Simulation summary

B1 AlN(110) surface, 17.2 Å thick by DFT (LDA) -> calculated smallest direct gap 1.341 eV; vs experimental value: AlN (F-43m): smallest direct gap = 5.93 eV (film, spectroscopic ellipsometry)
1T-SnSSe by HSE06@PBE -> calculated smallest direct gap 1.979 eV
ZnBaAsF in P4/nmm, no. 129 by HSE06@PBE -> calculated smallest direct gap 0.933 eV
rubidium oxide RbO in Immm, no. 71, (100) facet, 8.3 Å thick by DFT (r2SCAN) -> calculated smallest direct gap 1.451 eV